Calculated properties

Formula & Space group & Method & V/N [Å³/atom] & expt. \\
\hline
olivine-type beryllium aluminum oxide & - & HSEsol & 8.0 & volume = 8.14 Å³/atom (diffraction) \\
blue bronze K$_3$Mo$_{10}$O$_{30}$ & - & r2SCAN0 & 14.0 & volume = 14.08 Å³/atom (diffraction) \\
fluorite cadmium(II) fluoride & - & HSEsol & 12.7 & volume = 13.03 Å³/atom (diffraction) \\
tetragonal cerium orthovanadate & No. 141 & HSEsol & 14.4 & volume = 14.83 Å³/atom (diffraction) \\